Computed values

[PBE+D3(BJ)] hexagonal VWS4 (space group P-6m2, No. 187), +1% [1-100] uniaxial strain, lateral dimensions fixed: total magnetic moment per atom = 0.1 μ_B/atom
[PET-MAD-S 1.6 (machine-learned potential)] cubic BaF2 (space group Fm-3m): V/N = 20 A^3/atom [measured: volume 19.86 Å³/atom (diffraction)]
[DFT-PBE] InAl3O6 (space group R3), +2.4% biaxial strain in the (0001) plane (remark: doubtful): harmonic mean of the directional hole effective masses = 1.786 mₑ
[DFT-r2SCAN] monoclinic Ti4ZrHfN6 (space group C2/m, No. 12), +0.8% uniaxial strain parallel to [001]: lattice parameter along the a axis = 15.92 Å, lattice constant b = 3.076 Å, c lattice constant = 5.384 Å, ρ = 7.300 g/cc, average nearest-neighbour interatomic distance = 2.158 Å, min. Zr–1NN distance = 2.245 Å
[DFT-r2SCAN] orthorhombic Ti2ZrPb3O9 (space group Pmm2, No. 25), (010) biaxial strain, ε∥ = +3%, ε⊥ = 0: average nearest-neighbour interatomic distance = 2.026 Å, min. O–1NN distance = 1.739 Å, maximum first-shell bond length around oxygen = 2.135 Å
[DFT-PBEsol] rhombohedral Al2Mg3O6 (space group R3m, No. 160), -0.8% isotropic strain within the (0001) plane: V/N = 10 A^3/atom
[DFT (LDA)] Ni (space group Im-3m): total magnetic moment per atom = 0.5 μ_B/atom [measured: Ni (bcc, Im-3m): saturation moment per atom 0.52 μB (film under 3.5 nm thick on GaAs(001))]
[SevenNet-l3i5 (machine-learned potential)] Mn3Co2Ni (space group P4/mmm): formation energy per atom = 0.0 eV per atom
[MACE-MPA-0 (machine-learned potential)] tetragonal Sr4As2O (space group I4/mmm, No. 139): G_VRH = 28.78 GPa, modulus of elasticity (Hill average) = 72.03 GPa, single-crystal elastic constant C11 = 101.2 GPa, single-crystal elastic constant C12 = 23.85 GPa, single-crystal elastic constant C13 = 26.01 GPa, single-crystal elastic constant C33 = 81.70 GPa
[DFT-PBE] orthorhombic Mo4Ta (space group Fmmm, No. 69): V/N = 16 A^3/atom
[HSE06@PBE] monoclinic ordered Ge0.75Si0.25O2 (space group P2, No. 3), +3% [001]/[010] shear strain: theoretical E_gap = 3.9 eV
[SevenNet-l3i5 (machine-learned potential)] tetragonal ZrHfSr2O6 (space group P4/m, No. 83): V/N = 14 A^3/atom